DFT results

r²SCAN run on orthorhombic TaZnAl (space group Imma) finished: volume = 15 Å³ per atom
r2SCAN+rVV10 run on tetragonal La2O2I (space group P4/nmm) finished: volume = 26 Å³ per atom
r²SCAN run on t-hafnium oxide finished: volume = 11 Å³ per atom; vs measured: HfO2 (P21/c): volume 11.53 Å³/atom (diffraction)
r²SCAN run on monoclinic Ag3F2 (space group C2/m) finished: volume = 16 Å³ per atom
GGA-PBE run on tetragonal SmBi2O4Cl (space group P4/mmm) finished: volume = 18 Å³ per atom; vs measured: volume 16.90 Å³/atom (diffraction)
r²SCAN run on rhombohedral Zn2Ni3TeO8 (space group R-3m) finished: volume = 11 Å³ per atom
r2SCAN+rVV10 run on trigonal Hg3O2(TeO3) (space group P3m1) finished: volume = 16 Å³ per atom
r²SCAN run on CrWO4 (space group C2/m) finished: volume = 10 Å³ per atom
r2SCAN+rVV10 run on orthorhombic Cs2CrAs2 (space group Ibam) finished: volume = 35 Å³ per atom
GGA-PBE run on trigonal strontium bromide (space group P-3m1) finished: volume = 43 Å³ per atom; vs measured: SrBr2 (P4/n): volume 32.22 Å³/atom (diffraction)
PBE0 run on wurtzite LiF (space group P63mc) finished: volume = 10 Å³ per atom; vs measured: LiF (Fm-3m): volume 8.17 Å³/atom (diffraction)
r²SCAN run on orthorhombic Rb2CdO2 (space group Pbcn) finished: volume = 21 Å³ per atom
GGA-PBE run on monoclinic Rb2CuAlCl6 (space group C2) finished: volume = 37 Å³ per atom
r2SCAN+rVV10 run on monoclinic CaMgP2Se6 (space group Pc) finished: volume = 24 Å³ per atom
GGA-PBE run on tetragonal CuInBr4 (space group I-4) finished: volume = 37 Å³ per atom
HSE run on Cs2CoO3 (space group C2/m) finished: volume = 22 Å³ per atom
r2SCAN+U run on SrFeInO4 (space group R3m) finished: volume = 15 Å³ per atom
HSE run on RbZn2(BO3)Br2 (space group R32) finished: volume = 24 Å³ per atom
r2SCAN+U run on Fe2Sc3Al3O12 (space group Ia-3d) finished: volume = 10 Å³ per atom
r²SCAN run on rhombohedral Ti2FeIrSb2 (space group R3m) finished: volume = 19 Å³ per atom
r2SCAN+U run on Rb3CoO3Br (space group P-1) finished: volume = 24 Å³ per atom
r2SCAN+rVV10 run on LuYCu2Te4 (space group P2/m) finished: volume = 27 Å³ per atom
r²SCAN run on Hf2SnO6 (space group P2/c) finished: volume = 11 Å³ per atom
HSEsol run on hexagonal RbCdAs (space group P-6m2) finished: volume = 32 Å³ per atom